DFT results

Compound; Symmetry; System; Functional; Remark; Result; experiment
rutile TiO2; P42/mnm; -; Buckingham (force field); -; ΔE (vs. Pnma phase) -343.9 meV/atom; -
tungsten sulfide (WS2); -; 2D sheet, biaxially strained in plane by +0.75%; DFT-LDA; without LO-TO splitting; top zone-centre optical mode 440 cm^-1; -
SrEuAl8; Cmmm; -; DFT (PBE); -; maximum spin magnetic moment on a single atom 6.549 μB; -
nickel copper boride (NiCuB); Fdd2, No. 43; -; DFT (PBE); -; net spin moment 0.00 Bohr magnetons per atom; -
ZnO; F-43m; -1.5% biaxial strain in the (111) plane, other dimensions held; LDA+U; without LO-TO splitting; top zone-centre optical mode 453 cm^-1; unstrained ZnO (P63mc): highest zone-centre phonon 551.7 cm⁻¹ (single crystal, 10 K, inelastic neutron scattering)
1T-SnSe2; P-3m1, No. 164; P = 4 GPa; DFT-LDA; -; lowest zone-center optical phonon frequency (negative if imaginary) 149.3 cm^-1; -
lead aluminum niobium oxide (Pb2AlNbO6); P4/mmm, No. 123; -; MACE-MPA-0 (machine-learned potential); -; formation energy per atom -2.23 eV/atom; -
Al6N5P; P3m1, No. 156; (0001)-plane biaxial strain: +2%; PET-MAD-S 1.6 (machine-learned potential); -; "E_strain 8.916 meV/atom; average in-plane stress (σxx + σyy)/2 (tensile > 0) 5.953 GPa"; -
Mo4S3Se5; P3m1, No. 156; ordered, space group P3m1, 15% unlike pairs; PET-MAD-S 1.6+D3(BJ) (machine-learned potential); -; atomic volume 19.6 Å³/atom; -
aluminum yttrium oxide (AlYO3); P3m1, No. 156; -; MACE-MPA-0 (machine-learned potential); doubtful: it relaxed to a cell whose proportions differ from the given one's by over 8%; "Voigt–Reuss–Hill shear modulus 43.47 GPa; modulus of elasticity (Hill average) 111.0 GPa; c11 259.8 GPa; c12 105.3 GPa; c13 28.99 GPa; c33 73.78 GPa"; -
BiRuO3; R3c; +3% biaxial strain in the (0001) plane, other dimensions held; DFT (PBE); -; "density of states within about 0.2 eV of the Fermi energy 0.757 states/eV per atom; E_strain 27.97 meV/atom; average in-plane stress (σxx + σyy)/2 (tensile > 0) 11.61 GPa"; -
In2AlAsSb2; Imm2, No. 44; P = 1.5 GPa; HSE06@PBE; -; calculated minimum vertical band gap 0.699 eV; -
intermetallic Fe3PtPd2; P4/mmm, No. 123; -; DFT (PBE); -; atomic volume 13.9 Å³/atom; -
Al2PAs; P3m1, No. 156; (0001)-plane biaxial strain: -1%; DFT-LDA; -; "a 3.872 angstrom; lattice constant c 19.26 angstrom; density 3.185 g/cm³; mean nearest-neighbour (NN) spacing 2.370 angstrom; min. Al–1NN distance 2.352 angstrom; first-shell Al bond distance (max.) 2.431 angstrom"; -
magnesium zinc oxide (MgZn5O6); P31m, No. 157; +2% biaxial strain in (10-10), no Poisson relaxation; rigid-ion Morse (force field); -; "E_strain 8.484 meV/atom; average in-plane stress (σxx + σyy)/2 (tensile > 0) 5.571 GPa"; -
niobium indium carbide (Nb4InC3); P6_3/mmc, No. 194; +1.6% [0001] uniaxial strain; r2SCAN meta-GGA; -; atomic volume 13.6 Å³/atom; -